DFT results

Na5CoSO2 (P4/mmm), under biaxial strain of -1.5% in the (001) plane, other dimensions fixed | PBE0 | largest spin moment on one atom 1.939 μB
cubic SrF2 (Fm-3m), -1.2% (110) biaxial strain | GW (G0W0 from PBE) | calculated band gap 10.27 eV
VTaO4 (Cmmm), under biaxial strain of +1% in the (100) plane, other dimensions fixed | DFT (LDA) | magnetic moment 0.33 μB per atom
villiaumite (NaF) | DFT (LDA) | volume 11.5 Å³ per atom; vs experiment: volume 12.44 Å³/atom (303 K, diffraction)
Zr4Co7Ge6 (Im-3m), under uniaxial strain of -0.5% in the [001] direction | MACE-MPA-0 (machine-learned potential) | volume 14.6 Å³ per atom
SrAl2ZrO6 (Imm2), +1.6% (001) biaxial strain | DFT-PBE | electron effective mass 1.28 electron masses
PbGeNAs (P3m1), at the lattice parameters of PbTiNAs | DFT (LDA) | calculated band gap 0.00 eV
PdTaNbS6 (Cm), under uniaxial strain of +0.75% in the [010] direction | PBE+D3(BJ) | calculated band gap 0.00 eV
WMoTe4 (P-6m2) | GLLB-SC | electron effective mass 0.42 electron masses
Cd3HgZn2Te6 (P3m1), at a pressure of 4.5 GPa | Stillinger-Weber (force field) | volume 29.4 Å³ per atom
NbMoS4 (P-6m2), +3% biaxial strain in the (0001) plane | PBE+D3(BJ) | lattice constant a 3.323 Å | lattice constant c 11.89 Å | density 4.632 g/cm³ | mean distance to the nearest neighbour 2.457 Å | shortest distance from S to its first shell of neighbours 2.441 Å | longest distance from S to its first shell of neighbours 2.473 Å
CuPt-ordered GaAlAs2, under uniaxial strain of -1.5% in the [0001] direction | PBEsol0 (remark: doubtful: the k-mesh, or the interpolation on it, may be too coarse) | calculated smallest direct gap 2.126 eV
CdCl2-type NiI2 (R-3m) | DFT-r2SCAN (remark: not the ground state) | largest spin moment on one atom 1.424 μB; vs experiment: ordered moment 1.6 μB (for Ni, at 4.2 K)
SrSnO3 (Imma) | DFT-PBE | formation energy -2.19 eV per atom
SrCO3 (R-3c), at the lattice parameters of CaCO3 | PBE0 | calculated band gap 7.90 eV
Zr4CoPt3Si4 (Pm) | DFT-PBE | formation energy -1.09 eV per atom
GeSi5 (P3m1), under uniaxial strain of +1% in the [0001] direction | DFT-PBE | volume 21.0 Å³ per atom
VI2 (P-3m1) | HSEsol | magnetic moment 1.00 μB per atom
RuGeO4 (Cmmm) | DFT-PBE | density of states within about 0.2 eV of the Fermi level 0.549 states/eV per atom
LuInGa2O6 (R3), -0.8% (0001) biaxial strain | revPBE+D3(BJ) | calculated band gap 2.69 eV
MoCoSi4 (R-3m) | DFT-r2SCAN | density of states within about 0.2 eV of the Fermi level 0.366 states/eV per atom
Zr2Rh (I4/mcm) | revTPSS | density of states within about 0.2 eV of the Fermi level 1.393 states/eV per atom
PbAlS2F (P4/mmm) | PET-MAD-S 1.6 (machine-learned potential) (remark: without LO-TO splitting) | highest zone-center phonon 435 cm⁻¹
beta-Si3N4 (P63/m), +2.4% uniaxial strain along [0001], other dimensions held | MACE-MPA-0 (machine-learned potential) | energy relative to the unstrained cell 9.000 meV/atom | uniaxial stress, positive in tension 11.04 GPa
Zr10AlGaSi6 (P-31m) | DFT-r2SCAN | formation energy -0.77 eV per atom
L10 FePt (P4/mmm), +0.5% biaxial strain in the (001) plane | LDA (VWN) | density of states within about 0.2 eV of the Fermi level 0.694 states/eV per atom | mean Fermi velocity 4.832 10⁵ m/s | spin polarisation near the Fermi level -31.04 % | largest spin moment on one atom 2.829 μB; vs experiment: FePt (P4/mmm): ordered moment 2.8 μB (for Fe, by neutron diffraction, on a bulk sample)
SnSrHf2O6 (P4/mmm) | revPBE (remark: doubtful: it includes the strain energy of another functional's geometry) | formation energy -2.74 eV per atom
AuCu2 (P-3m1) | EAM (force field) (remark: without LO-TO splitting) | highest zone-center phonon 256 cm⁻¹
LaPd3Se4 (Pm-3n) | PET-MAD-S 1.6 (machine-learned potential) | longitudinal speed of sound in a polycrystal 4.305 km/s | transverse speed of sound in a polycrystal 1.990 km/s | elastic Debye temperature 238.1 K
Ni4SiGe3 (Pmn21), under uniaxial strain of +1.5% in the [001] direction | DFT-r2SCAN | lattice constant a 3.353 Å | lattice constant b 10.63 Å | lattice constant c 5.835 Å | density 7.674 g/cm³ | mean distance to the nearest neighbour 2.314 Å | shortest distance from Si to its first shell of neighbours 2.265 Å
Si5Ge2Sn3 (Cm), +3% biaxial strain in the (001) plane, other dimensions held | DFT-PBEsol (remark: doubtful: the k-mesh, or the interpolation on it, may be too coarse) | density of states within about 0.2 eV of the Fermi level 0.076 states/eV per atom
ScGe2SbS5 (P3m1) | rev-vdW-DF2 (remark: doubtful) | electron effective mass 0.76 electron masses